First-principles data

- Hf6CO [P312]: DFT-PBEsol mean atomic volume 17.2 A^3/atom
- TiSi2N4 [I-42d]: SCAN calculated E_g (direct) 2.415 eV
- 1T-tantalum disulphide: DFT (LDA) (remark: doubtful: it includes the strain energy of another functional's geometry) E_f -1.22 eV/atom; vs experiment: TaS2 (P63/mmc): formation enthalpy -354 kJ/mol (powder, Kubaschewski's thermochemical tables)
- MoGeSi [I4mm]: DFT-PBE bulk modulus B 181 GPa
- ordered Cu3Sn0.5Ge0.5 [Pmm2], +2% uniaxial strain along [001]: DFT-PBE (remark: doubtful) strain energy per atom 1.213 meV atom⁻¹
- ordered Hf0.5Ti0.5O2 [Pmmm]: DFT-PBE calculated E_g (direct) 1.906 eV
- CaAl2ZrO6 [P4/mmm]: DFT-PBEsol electron effective mass 0.59 m0
- HfWN2 [Imm2]: DFT-r2SCAN density of states within about 0.2 eV of the Fermi energy 0.252 states/eV per atom
- SrInGe [Pnma], on the lattice of SrInSn: DFT-PBEsol density of states within about 0.4 eV of the Fermi energy 0.383 states/eV per atom
- Ag4CuAl5 [P-6m2]: DFT-PBEsol E_f -0.09 eV/atom
- CaY [Pm-3m], -1% uniaxial strain along [110]: PET-MAD-S 1.6 (machine-learned potential) lowest ω_opt(Γ) (< 0 if imaginary) 173.0 cm-1
- dreyerite (bismuth vanadium tetraoxide), +2.4% uniaxial strain along [110], other dimensions held: DFT-PBE calculated E_g (direct) 2.770 eV